Simulation summary

With MS2, we obtain for CsSc(SeO3)2 (Pnma) a formation energy of -1.83 eV/atom.
Measurements on TaB2 (P6/mmm) find a formation enthalpy of -188.7 kJ/mol (298 K, fluorine bomb calorimetry). With r²SCAN, corrected for spin-orbit coupling, we obtain for AlB2-type TaB2 a formation energy of -0.67 eV/atom.
As measured, Sb2O3 (Fd-3m) has a formation enthalpy of -1440 kJ/mol for Sb4O6 (cubic, single crystal, 298 K). With DFT (r2SCAN), we obtain for senarmontite (Sb2O3) a formation energy of -1.41 eV/atom.
When MnSn2 (I4/mcm) is measured, the formation enthalpy is -27.4 kJ/mol (tetragonal, 298 K). With DFT (r2SCAN), we obtain for MnSn2 (I4/mcm) a formation energy of 0.02 eV/atom.